1. HgCd₃O₄ in Pm-3m: PET-MAD-S 1.6 (machine-learned potential) volume 13.3 Å³/atom
2. Ag₃PSe₄ in P-43m: LDA density of states within about 0.2 eV of the Fermi level 0.222 states/eV per atom
3. L10 IrTi: r²SCAN+rVV10 formation energy -0.93 eV/atom
4. AuAg₃CsRbP₂ in Cm: TM hole mass (harmonic mean over directions) 0.290 m_e, energy of mixing from RbCsAu4P2 and RbCsAg4P2 in the I-4m2 structure -3.489 meV/atom
5. ZnPt₂ScLa in I-4m2, +1.5% (001) biaxial strain: r²SCAN+SOC volume 21.1 Å³/atom
6. InNi₂Pt₃ in P4/mmm: MS0 (remark: doubtful) formation energy -0.21 eV/atom
7. Sc3Ru2Ni in P4/mmm: r2SCAN lattice constant a 3.204 Å, lattice constant c 9.393 Å, density 6.815 g/cm³, mean distance to the nearest neighbour 2.734 Å, mean distance from Ru to its 14 nearest neighbours 2.939 Å
8. InMgPt in F-43m: MS-PBEl (remark: doubtful) energy of mixing from PtIn2 and PtMg2 in the Fm-3m structure -54.99 meV/atom
9. RbP3 in I4/mcm: PBEsol volume 31.9 Å³/atom
10. PdSiS₃ in C2/m, -1.5% [010] uniaxial strain: r²SCAN+rVV10 lattice constant a 14.03 Å, lattice constant b 3.352 Å, lattice constant c 9.155 Å, density 3.719 g/cm³, mean distance to the nearest neighbour 2.177 Å, shortest distance from Si to its first shell of neighbours 2.136 Å
11. AgO₂F₆ in P-1, pressurized to 1 GPa: HSE06+D3(BJ) (remark: doubtful: the cell isn't fully relaxed; without LO-TO splitting) highest zone-center phonon 2013 cm-1
12. A15 PtCr₃ in Pm-3n, pressurized to 3 GPa: r²SCAN+SOC volume 12.3 Å³/atom [experimental value: PtCr3 (Pm-3n) at ambient pressure: volume 13.03 Å³/atom (diffraction)]
13. ZnLaAs in P3m1: PBEsol density of states within about 0.2 eV of the Fermi level 0.149 states/eV per atom, shear modulus (Hill average) 43.78 GPa, Young's modulus (Hill average) 108.2 GPa, elastic constant C11 138.4 GPa, elastic constant C12 42.48 GPa, elastic constant C13 50.28 GPa
14. NbSiSb in P4/nmm: MS1 formation energy -0.42 eV/atom
15. Zr₃TiSSe₇ in P3m1, -0.5% (0001) biaxial strain: rVV10 lowest optical phonon at the zone centre (negative if imaginary) 18.33 cm⁻¹
16. Cu2ZnSnS4 in I-4, -1.2% biaxial strain in the (001) plane: BEEF-vdW volume 20.7 Å³/atom [experimental value: unstrained Cu2ZnSnS4 (I-4): volume 20.02 Å³/atom (293 K, diffraction)]
17. AgLaCs₂Br₆ in Fm-3m: HSE06+BSE (remark: doubtful) binding energy of the lowest direct exciton 1.104 eV, refractive index at 589 nm with excitons 1.948
18. FeHfBa₂O₆ in Fm-3m: HSE06 magnetic moment 0.40 μB/atom
19. Ru₆NbTi in P4/mmm: r2SCAN density of states within about 0.2 eV of the Fermi level 1.133 states/eV per atom
20. CdAg₂Ce in Fm-3m, lattice parameters set to CeAg₂In values: PBEsol mean distance to the nearest neighbour 3.030 Å, mean distance from the Cd site to its 8 nearest neighbours 3.030 Å
21. MnMo₂V in F-43m: HSE06 lowest optical phonon at the zone centre (negative if imaginary) 215.1 cm⁻¹
22. Ag₃LiCs₂F₆ in C2: PBEsol volume 17.3 Å³/atom
23. LuScTe2BrCl in Pmm2: rVV10 volume 31.5 Å³/atom
24. CuNi₄Zr in F-43m: HSE06 calculated band gap 0.00 eV
25. CdI2-type HfS₂, pressurized to 1 GPa: LDA volume 20.2 Å³/atom
26. TcRbF₆ in Fm-3m: RPA@r²SCAN formation energy -2.32 eV/atom
27. GaAl4BN6 in Cm: rMS-RPBEl calculated band gap 3.78 eV
28. PtPd₅V₂ in I4/mmm: SevenNet-0 (machine-learned potential) transverse speed of sound in a polycrystal 2.250 km/s, elastic Debye temperature 305.9 K
29. VTi₃C₄ in Pm-3m: PBEsol (remark: doubtful) energy of mixing from TiC and VC in the Fm-3m structure 5.527 meV/atom
30. MgCa₂TeS₂ in C2/c: r²SCAN+D3(BJ)-ATM electron effective mass 0.44 m_e
31. ZnS in P3m1, +2.4% biaxial strain in the (0001) plane, other dimensions held: PBEsol static dielectric constant 9.6 [experimental value: unstrained ZnS (cubic (-43m), F-43m): static permittivity 8.37]
32. Cs₂PoBrCl₅ in I4mm: r2SCAN formation energy -1.60 eV/atom